{"formula": "delta′-LiAl3", "sg": "Pm-3m", "xc": "DFT-PBE", "C33 [GPa]": 131, "C44 [GPa]": 38.9, "C66 [GPa]": 38.9}
{"formula": "layered LiVO2", "sg": "R-3m", "xc": "r2SCAN0", "calculated minimum direct band gap [eV]": 4.44}
{"formula": "CuAs2O4", "sg": "P42/mbc", "experiment": "highest zone-centre phonon 806.4 cm⁻¹ (tetragonal trippkeite (schafarzikite type), 295 K, Raman spectroscopy)", "xc": "revPBE", "remark": "it relaxed far from the starting structure; without LO-TO splitting", "top zone-centre optical mode [cm⁻¹]": 736}
{"formula": "Cu2NiSn", "sg": "Fm-3m", "experiment": "a = 5.958 Å (Cu2MnAl type)", "xc": "DFT-r2SCAN", "length of lattice vector a [angstrom]": 5.998}
{"formula": "zinc-blende aluminium antimonide", "experiment": "longitudinal speed of sound 4.85 km/s (298 K), transverse speed of sound 2.84 km/s, Debye temperature 295 K (sphalerite, 300 K)", "xc": "vdW-DF3-opt2", "sound velocity, longitudinal [km/s]": 4.66, "v_T [km/s]": 2.65, "Debye characteristic temperature [K]": 281}
{"formula": "SrIn₂As₂", "sg": "P6₃/mmc", "xc": "optB86b-vdW", "C33 [GPa]": 85.9, "C44 [GPa]": 27.2, "C66 [GPa]": 30.9}
{"formula": "BaMn₂P₂", "sg": "I4/mmm", "experiment": "Debye temperature 348 K (ThCr2Si2-type tetragonal, single crystal, calorimetric, low-temperature heat capacity)", "xc": "DFT-PBEsol", "sound velocity, longitudinal [km/s]": 5.33, "v_T [km/s]": 3.01, "Debye characteristic temperature [K]": 378}
{"formula": "KFeO2", "sg": "Pbca", "xc": "r2SCAN0", "calculated minimum direct band gap [eV]": 6.08}
{"formula": "FeGe(OH)6", "sg": "P1", "xc": "HSEsol", "calculated minimum direct band gap [eV]": 3.41}
{"formula": "Li2GeO3", "sg": "Cmc21", "xc": "DFT-HSE06", "polycrystalline shear modulus G [GPa]": 45.7, "E (polycrystalline average) [GPa]": 113, "polycrystalline Poisson's ratio ν": 0.240, "C11 [GPa]": 135, "C12 [GPa]": 42.9, "C13 [GPa]": 44.9}
{"formula": "Eu2ZnGe2OS6", "sg": "P-421m", "xc": "DFT-r2SCAN", "spin moment at the Eu site [μ_B]": 6.74}
{"formula": "Cs2AgBiCl6 double perovskite", "sg": "Fm-3m", "xc": "DFT-r2SCAN", "formation energy per atom [eV/atom]": -1.59}
{"formula": "orthorhombic cobalt monophosphide", "xc": "vdW-DF-cx", "spin moment at the Co site [μ_B]": 0.00}
{"formula": "gamma′-trinickel aluminide", "sg": "Pm-3m", "xc": "PBE0", "average volume per atom [A^3/atom]": 11.1}
{"formula": "Cs₂Sb", "sg": "Pnma", "experiment": "a = 15.985, b = 6.319, c = 10.995 Å (diffraction, on the paper's own axes)", "xc": "PBE+D3", "length of lattice vector a [angstrom]": 16.071, "cell length b [angstrom]": 6.350, "length of lattice vector c [angstrom]": 11.159}
{"formula": "KInSe₂", "sg": "C2/c", "case": "structure relaxed with r2SCAN+rVV10", "experiment": "KInSe2 (C2/c): band gap 2.71 eV (film, UV/visible spectroscopy)", "xc": "CAM-B3LYP", "calculated E_g [eV]": 5.04}